With r2SCAN+U, we obtain for LiCoAlF6 (P42nm) a formation energy of -3.23 eV per atom.
Calculations on Ta3Ni3BP2 (P-62m, hexagonal) with DFT (PBE) yield a magnetic moment of 0.00 μB per atom.
With r2SCAN meta-GGA, we obtain for manganic fluoride (R-3c, rhombohedral) a volume of 13.6 Å³ per atom. Experimentally, MnF3 (C2/c) has a volume of 12.55 Å³/atom (diffraction).
Calculations on Ra3BaCo4O12 (P-6m2, hexagonal) with r2SCAN+U yield a mass that the first step gives off as O2 of 1.3 %.
With r2SCAN meta-GGA, we obtain for U2PS (R-3m, rhombohedral) a formation energy of -1.58 eV per atom.
With r2SCAN+U, we obtain for BaFeTeO6 (C2221) a formation energy of -1.83 eV per atom.
Calculations on CsAgF2 (P4/nmm, tetragonal) with HSE06 under pressure (with r2SCAN+rVV10's cells and pressures) yield a least direct HSE06 gap's slope with the logarithm of the volume of -2.39 eV.
With DFT (PBE), we obtain for HoAu4 (I4/m, tetragonal) a shear modulus of 29.8 GPa and a Young's modulus of 82 GPa.
Calculations on Ni5O8 (C2/c) with r2SCAN+U yield a formation energy of -0.86 eV per atom.
Calculations on Tl2Cu2SnS4 (C222, orthorhombic) with HSEsol yield a computed least direct gap of 1.57 eV, a density of 6.35 g/cm³ and an energy above competing phases of 99 meV/atom.
With r2SCAN meta-GGA, we obtain for ordered W0.75Mo0.25Si2 (P4/mmm, tetragonal) a density of 9.00 g/cm³, an energy above competing phases of -1 meV/atom, a cohesive energy of 5.93 eV/atom and a states at Fermi level of 0.06 per eV per atom.
With DD-r2SCANH with spin-orbit coupling, we obtain for KLi3Te2 (P4/nmm) a computed band gap of 3.92 eV.
Calculations on LiSrBi (P63/mmc, hexagonal) with r2SCAN meta-GGA yield a volume of 29.6 Å³ per atom.
With HSEsol, we obtain for CaLuCuS3 (R3m, rhombohedral) a computed band gap of 1.76 eV.
With HSE06 hybrid DFT, we obtain for Hg3F2 (Pa-3) a computed band gap of 2.39 eV.
With r2SCAN+rVV10, we obtain for laurionite-type strontium hydroxide iodide a density of 4.43 g/cm³, an energy above competing phases of -77 meV/atom and a cohesive energy of 4.21 eV/atom.
Calculations on NaInSe2 (R-3m, rhombohedral) with HSE06 hybrid DFT yield a computed band gap of 1.88 eV.
Calculations on Mn2CrOsO6 (R3, rhombohedral) with r2SCAN+U yield a density of 7.00 g/cm³ and an energy above competing phases of 56 meV/atom.
Calculations on lead tetrafluoroberyllate (P3221, trigonal) with DFT (PBE) yield a volume of 17.3 Å³ per atom. Experimentally, PbBeF4 (Pnma) has a volume of 12.91 Å³/atom (diffraction).
Calculations on Na2Cu4S3 (C2/m, monoclinic) with r2SCAN meta-GGA yield a density of 4.48 g/cm³, an energy above competing phases of 16 meV/atom and a cohesive energy of 3.58 eV/atom. As measured, Na2Cu4S3 (C2/m) has a density of 4.45 g/cm³ (Ag4K2S3 type, single crystal, directly measured density).
Calculations on Cs2Au3Se2Cl (R-3m, rhombohedral) with DFT (PBE) yield a volume of 37.7 Å³ per atom.
With r2SCAN+rVV10, we obtain for TlHgInTe4 (I-4, tetragonal) a bulk modulus of 28 GPa.
With r2SCAN meta-GGA, we obtain for KMnBr4 (P-1) a formation energy of -1.29 eV per atom.
With DFT (PBE), we obtain for SrGaSnH (P3m1, trigonal) a volume of 22.6 Å³ per atom. In experiments on it, the volume is 22.59 Å³/atom (diffraction).